La2NbAsO8 (No. 119) | HSE06 | calculated density: 5.049 g/cc | mean nearest-neighbour distance: 1.880 Å | a: 7.502 Å | cell length c: 6.704 Å | mean Nb–neighbor distance (4 nearest neighbors): 1.834 Å | mean As–neighbor distance (4 nearest neighbors): 1.691 Å
V2Co (No. 140) | PET-OMat-S (machine-learned potential) | incompressibility: 203 GPa
Al4BNPAs3 (No. 8) | PET-MAD-S 1.6 (machine-learned potential) | minimum optical phonon frequency ω_min at the Γ point (imaginary modes negative): -558.5 cm^-1
GaAl4Sb2As3 (R3m) | LDA (remark: doubtful: it includes the strain energy of another functional's geometry) | formation energy from the elements: -0.3 eV atom⁻¹
SrCaMg2 (C2/m) | SevenNet-0 (machine-learned potential) | Γ-point frequency of the computational cell's topmost phonon branch: 156.0 cm^-1
Zn4Se3Te (Cm) | r2SCAN | formation energy from the elements: -0.8 eV atom⁻¹
Ti5MoC3N3 (No. 156) | PET-MAD-S 1.6 (machine-learned potential) | arithmetic mean of the Voigt and Reuss shear moduli: 161.3 GPa | Young's modulus (Voigt–Reuss–Hill average): 403.8 GPa | C11: 471.7 GPa | C12: 159.6 GPa | C13: 177.1 GPa | C33: 467.1 GPa
ScZrRuCo (No. 216), cell parameters taken from ScZrRuIr | r2SCAN (remark: doubtful: the cells may be in different spin or electronic states, so their differences needn't come from the stated change) | minimum optical phonon frequency ω_min at the Γ point (imaginary modes negative): 168.4 cm^-1
YFe2S3 (No. 164) | TM (remark: not the ground state) | density of electronic states g(E) within roughly 0.2 eV on either side of the Fermi level: 0.562 states/eV per atom | near-E_F spin polarization: -82.73 % | highest spin magnetic moment among all atomic sites: 3.132 μB
HfPd2Cu (No. 139) | rev-vdW-DF2 | mean atomic volume: 15 Å³ per atom
TaIr2Cu (No. 139) | HSE06 | mean atomic volume: 14 Å³ per atom
LuCuS2 (No. 156) | HSE06 | minimum optical phonon frequency ω_min at the Γ point (imaginary modes negative): 75.26 cm^-1
TaRhCoZn (I-4m2) | MACE-MPA-0 (machine-learned potential) | arithmetic mean of the Voigt and Reuss shear moduli: 73.93 GPa | Young's modulus (Voigt–Reuss–Hill average): 199.7 GPa | C11: 275.7 GPa | C12: 183.3 GPa | C13: 202.6 GPa | C33: 281.9 GPa
AgSn2 (No. 225), -1.6% isotropic strain within the (111) plane | vdW-DF | mean atomic volume: 29 Å³ per atom
MoMnIrGe (No. 44) | r2SCAN+rVV10 (remark: doubtful) | mean atomic volume: 14 Å³ per atom
IrRh3 (No. 47) | PET-OMAD-S (machine-learned potential) | mean atomic volume: 14 Å³ per atom
BaSrRhGe (R3m) | PBEsol | electrical resistivity at 300 K: 97 μΩ-cm
TiTaNb2 (No. 216) | PET-OMAD-S (machine-learned potential) | arithmetic mean of the Voigt and Reuss shear moduli: 21.11 GPa | Young's modulus (Voigt–Reuss–Hill average): 60.32 GPa | C11: 171.9 GPa | C12: 126.1 GPa | C44: 19.99 GPa | ν (Hill average): 0.429
SnGe4C7 (P3m1) | PBEsol | mean atomic volume: 11 Å³ per atom
BaAg2SnS2Te2 (No. 5) | HSE06 | calculated minimum direct band gap: 1.487 eV
Be5Zr (No. 191) | r2SCAN | a: 4.564 Å | cell length c: 3.462 Å | calculated density: 3.625 g/cc | mean nearest-neighbour distance: 2.252 Å; vs experiment: a = 4.564, c = 3.485 Å (CaCu5 type), density = 3.598 g/cm³ (X-ray density)
ScIn2AlN4 (R-3m), +1.2% biaxial strain in the (0001) plane | PBEsol | out-of-plane strain normal to (0001): -0.576 %
Ba6ZrSe5O3 (No. 42) | HSE06 | calculated minimum direct band gap: 2.813 eV | reciprocal of the direction-averaged inverse hole effective mass: 1.409 mₑ
TaOs3 (No. 221) | PBEsol | electron-phonon coupling strength λ: 0.856 | electron mean free path λ (300 K): 3.947 nm
CsRb3Br3I (Amm2) | r2SCAN | static ε_r: 5
ZnSc2SSe3 (P1) | HSE06 | mean atomic volume: 28 Å³ per atom
Ti2Pd (P4/nmm) | HSE06 | density of electronic states g(E) within roughly 0.2 eV on either side of the Fermi level: 0.747 states/eV per atom
wurtzite MgTe (No. 186), external pressure of 3 GPa | sX-LDA | calculated band gap: 3.4 eV; vs experiment: MgTe (β, wurtzite, P63mc) at ambient pressure: band gap = 3.49 eV (direct)
Lu2Nb2S3O5 (No. 1) | PBEsol (remark: doubtful: the cell and its end members may not have kept one structure) | ΔE_mix vs. C2/c LuNbO4 and C2/c LuNbS4: 112.1 meV per atom
Cu3AsS2Se2 (No. 5) | HSE03 | mean atomic volume: 20 Å³ per atom
ZrAsP (No. 129) | HSE03 | calculated band gap: 0.0 eV
MgZnO2 (No. 123), -0.5% [110] uniaxial strain | r2SCANh | calculated minimum direct band gap: 4.568 eV; vs experiment: MgZnO2 (alloy, P63mc): band gap = 4.5 eV (film)